crystal, space group, system, method, remark, computed minimum direct energy gap [eV], expt.
GaAl2P2As, Imm2, -, HSE06@PBE, -, 2.237, -
zinc-blende InAs, F-43m, "(110) surface, 17.2 Å film", HSE, -, 1.075, "bulk InAs (F-43m): band gap 0.41 eV (12 K, photoluminescence)"
calcium copper phosphide (CaCuP), P6_3/mmc, "(11-20) surface, d_slab = 8.0 Å", GGA-PBEsol, -, 0.770, -
zinc chloride (ZnCl2), I-42d, "(110) surface, d_slab = 5.8 Å", HSE06@PBE, -, 5.801, -
cubic BAs, F-43m, -, GLLB-SC, -, 3.863, "smallest direct gap 4.12 eV (zinc blende, 300 K, spectroscopic ellipsometry)"
zinc-blende InN, -, -, HSE, -, 0.539, "band gap 0.61 eV (zincblende, direct)"
Al4P2AsSb, Cm, -, HSE06@PBE, -, 1.528, -
InGaN2, Pmc21, "(010) surface, 17.7 Å film", GGA-PBE, -, 0.414, "In0.5Ga0.5N (alloy, wurtzite, P63mc): band gap 1.75 eV (film, 295 K, optical absorption)"
WMoS2Se2, Cm, "nanosheet, 1L nanosheet", HSE06@PBE, -, 2.259, "WMoS2Se2 (alloy, P63/mmc): optical gap 1.74 eV (nanostructure, UV-Vis absorbance)"
cubic AlAs, -, "(110) surface, d_slab = 14.2 Å", PW91, -, 1.437, "bulk AlAs (zincblende, F-43m): smallest direct gap 3.14 eV (300 K, transmission)"
SnSi2Ge3, I-4m2, "(100) surface, 4.1 Å film, hydrogen-capped", HSE, -, 2.196, -
ordered Cs0.5K0.5Br, P-3m1, "(11-20) surface, d_slab = 7.1 Å", HSE06@PBE, -, 4.957, -
Hf2ZrSe6, C2/m, "sheet, 2 layers", PBE+D3(BJ), -, 0.479, -
Re3Te2Se2Br, P-1, "nanosheet, 1L nanosheet", PBE+D3(BJ), -, 0.904, -
hexagonal Y2O2S, -, "(11-20) surface, d_slab = 5.6 Å", HSE06@PBE, -, 3.302, -
lithium gold sulfide (Li3AuS2), Ibam, "(010) surface, d_slab = 16.9 Å", HSE06@PBE, -, 2.711, -
indium gallium arsenide (In2GaAs3), Imm2, "(100) surface, d_slab = 8.5 Å", GGA-PBEsol, -, 0.927, -
yttrium aluminum oxide (YAlO3), -, "(11-20) slab, ~8 Å thick, indexed on the ordered crystal's axes, outermost O replaced by S", HSE06@PBE, -, 4.529, -
ZrSiO4, -, "(001) film, about 8 Å thick, with S for the outermost O", HSE06@PBE, -, 2.888, -
WMoS4, Cm, -, LAK, -, 1.802, "Mo0.5W0.5S2 (alloy, P63/mmc): smallest direct gap 1.86 eV (300 K, A exciton transition energy, exciton binding not added)"
rock-salt MgS, -, "(001) surface, d_slab = 7.8 Å", HSE06@PBE, -, 4.267, -
rubidium lithium rhodium chloride (Rb2LiRhCl6), P-3m1, "(10-10) surface, d_slab = 11.9 Å", PBE0@PBE, -, 4.178, -
cadmium oxide (CdO), F-43m, -, r²SCAN, doubtful: the gap is so narrow that the bands may be crossed or inverted, 0.034, CdO (Fm-3m): smallest direct gap 2.2 eV
WSSe, R3m, -, HSE06@PBE, -, 2.322, "WSSe (alloy, P63/mmc): optical gap 1.77 eV (1 layer, micro-photoluminescence peak)"
ZrO2, P42/nmc, "(100) surface, 5.4 Å film", HSE03, -, 3.859, "ZrO2 (tetragonal, P42/nmc): smallest direct gap 5.87 eV (film, nanostructure, 5 nm layers in Al2O3 nanolaminate, Al2O3 absorption subtracted, optical transmission and reflection)"
tetragonal γ-LiAlO2, -, -, PBE0@PBE, -, 7.205, -
perovskite CdSnO3, -, -, GGA-PBEsol, -, 0.922, band gap 3.0 eV (powder)
Ga3PAs2, Imm2, -, r²SCAN, -, 1.117, -
HfSSe, P3m1, "nanosheet, 1L nanosheet", rSCAN, -, 1.920, -
Cd3SSeTe, Cm, "(010) surface, 4.3 Å film", AM05, -, 2.274, -
hafnium platinum sulfide (HfPtS4), P2/m, -, PBE0@PBE, -, 2.437, -
cotunnite-type BaH2, -, "(100) surface, d_slab = 6.6 Å", HSE06@PBE, -, 3.802, -